Q: What does r²SCAN+D3(BJ) give for MgPSe3 [R-3]?
A: The mean atomic volume is 23.6 Å3/atom.
As measured, MgPSe3 (R-3) has a volume of 23.91 Å³/atom (diffraction).

Q: What does DFT-PBEsol give for KRb3Na2Ir2Br12 [Cm]?
A: The mean atomic volume is 32.6 Å3/atom.

Q: What does HISS give for RuCu3Al3 [R3m]?
A: The mean atomic volume is 13.6 Å3/atom.

Q: What does LC-ωPBE give for Mg3Zn3S4Te2 [P3m1]?
A: The mean atomic volume is 23.4 Å3/atom.

Task: estimate the PET-OMAD-S+D3(BJ) (machine-learned potential) result for C4H10N2S4 [P2_1/c].
Answer: mean atomic volume 11.3 Å3/atom

Task: estimate the PET-OMat-S (machine-learned potential) result for SbFeO3 [Pnma] (remark: not the ground state).
Answer: mean atomic volume 12.1 Å3/atom

Q: What does SevenNet-0 (machine-learned potential) give for Ta6V2Pd [Immm] (+1% uniaxial strain along [010]) (remark: doubtful: it relaxed to a cell whose proportions differ from the given one's by over 8%)?
A: The mean atomic volume is 17.1 Å3/atom.

Task: estimate the rev-vdW-DF2 result for C5As4 [R3c].
Answer: mean atomic volume 20.6 Å3/atom

Task: estimate the DFT-PBEsol result for CsVCl6 [F-43m].
Answer: mean atomic volume 31.5 Å3/atom

Q: What does DFT-r2SCAN give for Ga3AlBN5 [R3m]?
A: The mean atomic volume is 10.1 Å3/atom.

Task: estimate the DFT-PBEsol result for PdGa [Pnma].
Answer: mean atomic volume 14.9 Å3/atom
Measurements on PdGa (P213) find a volume of 14.68 Å³/atom (295 K, diffraction).

Task: estimate the DFT-r2SCAN result for YInPt2O7 [Imma].
Answer: mean atomic volume 11.7 Å3/atom

Task: estimate the DFT-r2SCAN result for Ir2CoPtSi2 [P3m1].
Answer: mean atomic volume 13.3 Å3/atom

Q: What does DFT-PBEsol give for Mn3Pt7 [C2/m] (spins ferromagnetic)?
A: The mean atomic volume is 14.5 Å3/atom.

Q: What does DFT-PBEsol give for VAg6In [P4/mmm] (remark: not the ground state)?
A: The mean atomic volume is 17.1 Å3/atom.

Task: estimate the DFT-r2SCAN result for Hf2O3 [C2/m].
Answer: mean atomic volume 12.9 Å3/atom

Task: estimate the rev-vdW-DF2 result for In3GaTeSe2S [P2/m].
Answer: mean atomic volume 29.4 Å3/atom

Q: What does r²SCAN-L give for cubic Laves phase ZrCo2?
A: The mean atomic volume is 13.5 Å3/atom.
In experiments on it, the volume is 13.89 Å³/atom (diffraction).

Q: What does optPBE-vdW give for BaLa2O2 [I4/mmm]?
A: The mean atomic volume is 34.3 Å3/atom.

Task: estimate the DFT-r2SCAN result for GeO2 [C2/m].
Answer: mean atomic volume 21.5 Å3/atom
When GeO2 (P42/mnm) is measured, the volume is 9.26 Å³/atom (diffraction).

Task: estimate the PET-OMat-S (machine-learned potential) result for Cu3Sn2Sb [P4/mmm].
Answer: mean atomic volume 19.0 Å3/atom

Task: estimate the DFT-PBEsol result for W2Ru5Ni [Amm2].
Answer: mean atomic volume 13.5 Å3/atom

Q: What does r²SCAN+D3(BJ) give for C4H8N2S2 [C2/c] (at 2 GPa)?
A: The mean atomic volume is 8.4 Å3/atom.
When C4H8N2S2 (C2/c) at ambient pressure is measured, the volume is 9.57 Å³/atom (273 K, diffraction).

Q: What does MACE-MPA-0 (machine-learned potential) give for 6H-SiC [P6_3mc]?
A: The mean atomic volume is 10.6 Å3/atom.
Experiment gives SiC (P63mc) a volume of 10.36 Å³/atom (6-layer polytype, diffraction).

Task: estimate the DFT-r2SCAN result for Ir3Ni3Cd2 [Pmmm].
Answer: mean atomic volume 14.1 Å3/atom

Task: estimate the DFT-PBEsol result for Ag5Pd3Al [Imm2] (-2.4% biaxial strain in the (010) plane).
Answer: mean atomic volume 15.4 Å3/atom

Task: estimate the r²SCAN+D3(BJ) result for C6H8N10O10 [P-1] (remark: doubtful: the cell isn't fully relaxed).
Answer: mean atomic volume 9.9 Å3/atom
In the lab, C6H8N10O10 (P-1) shows a volume of 10.11 Å³/atom (173 K, diffraction).

Q: What does rev-vdW-DF2 give for PNO2F6 [C2/m] (remark: doubtful)?
A: The mean atomic volume is 11.8 Å3/atom.

Q: What does HSE06+D3 give for La2SnBr2 [R-3m]?
A: The mean atomic volume is 36.3 Å3/atom.

Q: What does DFT (LDA) give for HfFe4Zr [F-43m] (-2% uniaxial strain along [001]) (remark: doubtful)?
A: The mean atomic volume is 12.9 Å3/atom.

Q: What does DFT-PBEsol give for BaRh2Sn [Pmmn]?
A: The mean atomic volume is 23.6 Å3/atom.

Task: estimate the DFT-r2SCAN result for Rb3NbO8 [I-42m].
Answer: mean atomic volume 16.7 Å3/atom